Computed values

r2SCANh run on AuInS2 in P42/m, -0.5% biaxial strain in the (001) plane finished: calculated smallest direct gap = 4.111 eV
r2SCAN0 run on CuAgC4N6 in Amm2, +2% biaxial strain in the (001) plane finished: calculated smallest direct gap = 4.703 eV
HSE06 run on SrHgGeSe4 in Ama2, at 3 GPa finished: calculated smallest direct gap = 1.892 eV; vs measured: SrHgGeSe4 (Ama2) at ambient pressure: band gap 2.42 eV (powder)
HSE06 run on Al3GaNPAs2 in Cm finished: calculated smallest direct gap = 1.329 eV, median energy of the optical transitions = 5.459 eV
revTPSS run on baddeleyite-type titanium dioxide finished: calculated smallest direct gap = 2.397 eV; vs measured: TiO2 (anatase, I41/amd): smallest direct gap 3.5 eV
r2SCAN run on hafnium silicate in Cmmm finished: calculated smallest direct gap = 2.458 eV
HSE06 run on ZnLa2PbO6 in R-3 finished: calculated smallest direct gap = 3.034 eV, median energy of the optical transitions = 9.274 eV
HSE06+SOC run on CaYPTe in R3m finished: calculated smallest direct gap = 2.097 eV